| Compound | Symmetry | Case | Functional | Remark | Result | experimental value |
|---|---|---|---|---|---|---|
| ordered Al0.75Ga0.25As | P-43m | - | HSE06@PBE | - | calculated widest DOS gap near the Fermi level EF 1.815 eV; calculated E_gap (HOMO-LUMO) 1.815 eV | Al0.75Ga0.25As (alloy, F-43m): band gap 2.0 eV (300 K, indirect, Schottky barrier photoresponse) |
| ordered Mg0.75Hg0.25O | Cmmm | neutral Hg vacancy (VHg), 32-atom supercell | HSEsol | - | calculated widest DOS gap near the Fermi level EF 1.697 eV; calculated E_gap (HOMO-LUMO) 0.224 eV; net μ_spin per cell 2 Bohr magnetons; max. atomic spin moment ms 0.227 Bohr magnetons | - |
| ordered Cd0.5Zn0.5WO4 | P2 | N replacing O (NO) (site 2 of 4), 12.5% N substitution | HSE06@PBE | doubtful | calculated widest DOS gap near the Fermi level EF 2.226 eV | - |
| dolomite-type Mg0.5Cd0.5CO3 | - | - | PBE0@PBE | - | calculated widest DOS gap near the Fermi level EF 6.407 eV; calculated E_gap (HOMO-LUMO) 6.407 eV | - |
| Si5C3Ge2 | C2 | neutral C antisite on the Ge site (CGe), 30-atom supercell | HSE06@PBE | - | calculated widest DOS gap near the Fermi level EF 1.139 eV; calculated E_gap (HOMO-LUMO) 1.139 eV | - |
| AlCr3O4Cl4 | - | neutral Cr vacancy (VCr) (6-fold site) in a sheet, 24-atom supercell | hybrid DFT (HSE06) | doubtful | calculated widest DOS gap near the Fermi level EF 0.896 eV | - |
| CdHgCa2S4 | P3m1 | - | DFT (PBEsol) | - | calculated widest DOS gap near the Fermi level EF 0.897 eV; calculated E_gap (HOMO-LUMO) 0.897 eV | - |
| ordered Mg0.4Zn0.6O | R3m | neutral Zn antisite on the Mg site (ZnMg) (site 2 of 2), 30-atom supercell | HSE06@PBE | - | calculated widest DOS gap near the Fermi level EF 2.869 eV; calculated E_gap (HOMO-LUMO) 2.869 eV | Mg0.4Zn0.6O (alloy, wurtzite, P63mc): optical gap 4.35 eV (film, 298 K, direct-gap plot, excitonic edge, barrier layer, optical transmittance) |
| AlBN2 | Cm | - | DFT-LDA | - | calculated widest DOS gap near the Fermi level EF 1.575 eV; calculated E_gap (HOMO-LUMO) 1.575 eV | - |
| AgNa3S2 | Ibam | neutral S antisite on the Ag site (SAg), 24-atom supercell | DFT (PBEsol) | - | calculated widest DOS gap near the Fermi level EF 1.554 eV; calculated E_gap (HOMO-LUMO) 0.241 eV | - |
| ordered MgZr0.5Ti0.5S3 | R3 | - | DFT (PBE) | - | calculated widest DOS gap near the Fermi level EF 1.095 eV; calculated E_gap (HOMO-LUMO) 1.095 eV | - |
| scandium phosphate | I-4 | - | PBE0 | - | calculated widest DOS gap near the Fermi level EF 7.457 eV; calculated E_gap (HOMO-LUMO) 7.457 eV | ScPO4 (I41/amd): optical gap 7.5 eV (powder, exciton peak in VUV luminescence excitation spectrum) |
| Ge2Si5 | Imm2 | C replacing Ge (CGe) (site 4 of 4), 1/8 substitution | hybrid DFT (HSE06) | - | calculated widest DOS gap near the Fermi level EF 0.617 eV; calculated E_gap (HOMO-LUMO) 0.617 eV | - |
| ordered Si0.5Ge0.5 | Cm | - | revPBE | - | calculated widest DOS gap near the Fermi level EF 0.539 eV; calculated E_gap (HOMO-LUMO) 0.539 eV | Si0.5Ge0.5 (alloy, amorphous): optical gap 1.45 eV (film, hydrogenated a-Si,Ge:H, about 50 at.% Ge, glow discharge, Tauc plot) |
| beta-AlGaO3 | - | - | HSE06@PBE | - | calculated widest DOS gap near the Fermi level EF 5.302 eV; calculated E_gap (HOMO-LUMO) 5.302 eV | AlGaO3 (alloy, R-3c): band gap 6.45 eV (film, XPS energy-loss onset) |
| ordered Hg0.5Zn0.5Te | P6_3mc | neutral Hg antisite on the Zn site (HgZn), 32-atom supercell | r²SCAN0 | - | calculated widest DOS gap near the Fermi level EF 1.626 eV; calculated E_gap (HOMO-LUMO) 1.626 eV | - |
| Al2MgS2Se2 | I4_1md | - | PBE+D3(BJ) | - | calculated widest DOS gap near the Fermi level EF 1.815 eV; calculated E_gap (HOMO-LUMO) 1.815 eV | - |
| ordered GaSe0.75S0.25 | P3m1 | neutral S vacancy (VS), 32-atom supercell | PBE+D3 | - | calculated widest DOS gap near the Fermi level EF 0.382 eV; calculated E_gap (HOMO-LUMO) 0.285 eV | - |
| ordered Mg0.25Zn0.75O | Amm2 | - | PBE0@PBE | - | calculated widest DOS gap near the Fermi level EF 3.762 eV; calculated E_gap (HOMO-LUMO) 3.762 eV | Mg0.25Zn0.75O (alloy, P63mc): band gap 3.83 eV (film, optical absorption) |
| MgCdZn2S4 | Amm2 | neutral S vacancy (next to 2 Mg and 2 Zn), 32-atom cell | HSE06@PBE | - | calculated widest DOS gap near the Fermi level EF 2.550 eV; calculated E_gap (HOMO-LUMO) 2.550 eV | - |
| Al3PAsSb | P3m1 | neutral As-on-P antisite, 24-atom cell | HSE03 | - | calculated widest DOS gap near the Fermi level EF 0.922 eV; calculated E_gap (HOMO-LUMO) 0.922 eV | - |
| cuprous chromite | C2/m | - | HSE03 | - | calculated widest DOS gap near the Fermi level EF 2.992 eV; calculated E_gap (HOMO-LUMO) 2.992 eV; max. atomic spin moment ms 2.843 Bohr magnetons | CuCrO2 (R-3m): band gap 3.2 eV, ordered moment 2.8 μB (for Cr, give or take 0.2, the largest moment of an elliptical helix, at 5 K, by neutron diffraction, on a single crystal) |
| ordered In0.25Ga0.75Se0.75S0.25 | P3m1 | neutral S interstitial (S_i), 32-atom supercell | PBE+D3 | - | calculated widest DOS gap near the Fermi level EF 0.532 eV; calculated E_gap (HOMO-LUMO) 0.532 eV | - |
| stishovite (SiO2) | P42/mnm | Bi substituting for Si, 1 in 8 | hybrid DFT (HSE06) | - | calculated widest DOS gap near the Fermi level EF 3.108 eV; calculated E_gap (HOMO-LUMO) 0.000 eV | undoped SiO2 (P42/mnm): optical gap 8.75 eV (single crystal, 290 K, optical absorption threshold) |